{"compound": "NbZrCrN3", "space_group": "P3m1", "method": "MACE-MPA-0 (machine-learned potential)", "elastic constant C44 [GPa]": 135.6, "highest zone-centre vibration of the computed cell [cm⁻¹]": 491.7, "Poisson's ratio (Hill average)": 0.322, "longitudinal speed of sound in a polycrystal [km/s]": 7.328, "transverse speed of sound in a polycrystal [km/s]": 3.755, "elastic Debye temperature [K]": 572.5}
{"compound": "KO6Te2", "space_group": "Fd-3m", "method": "PBEsol", "calculated band gap [eV]": 0.00}
{"compound": "rock-salt VO", "space_group": "Fm-3m", "system": "-3% biaxial strain in the (110) plane", "method": "PBEsol", "density of states within about 0.4 eV of the Fermi level [states/eV per atom]": 0.640, "largest spin moment on one atom [μB]": 1.717, "mean in-plane stress, positive in tension [GPa]": -6.324}
{"compound": "wurtzite InP", "space_group": "P63mc", "measured": "InP (P63mc): hole mass = 0.25 m_e (nanostructure, in the basal plane, magneto-photoluminescence up to 29 T)", "method": "WC", "hole mass (harmonic mean over directions) [m_e]": 0.130}